CdRbSbBr5Cl (P1) / r²SCAN / volume: 37.2 Å³ per atom
PbBa2S3 (P-3m1) / PET-MAD-S 1.6 (machine-learned potential) / volume: 30.9 Å³ per atom
GaZr6Ge (P-6m2) / PBEsol / volume: 19.8 Å³ per atom
Ga2AgPSe2 (I-4m2) / PET-MAD-S 1.6 (machine-learned potential) / volume: 23.2 Å³ per atom
Au2RbCs3P2 (Pm) / SevenNet-l3i5 (machine-learned potential) / volume: 36.1 Å³ per atom
VCu3S4 (P-43m) / SevenNet-l3i5 (machine-learned potential) / volume: 17.8 Å³ per atom [experiment: volume = 19.59 Å³/atom (diffraction)]
Al6AgCa (P4/mmm) / r²SCAN / volume: 19.9 Å³ per atom
AlGa2InP4 (P3m1) / PBEsol / volume: 21.5 Å³ per atom
ZnHg3CdSe5 (R3m) / SCAN+rVV10 / volume: 27.4 Å³ per atom
rock-salt AlN / PET-OMAD-S+D3(BJ) (machine-learned potential) / volume: 8.1 Å³ per atom [experiment: AlN (P63mc): volume = 10.43 Å³/atom (diffraction)]
SiO2 (Cc), -0.8% biaxial strain in the (010) plane / mBEEF / volume: 15.0 Å³ per atom [experiment: unstrained SiO2 (Cc): volume = 14.74 Å³/atom (diffraction)]
PtTiS2Se2 (P-3m1), at 6 GPa / rVV10 / volume: 18.9 Å³ per atom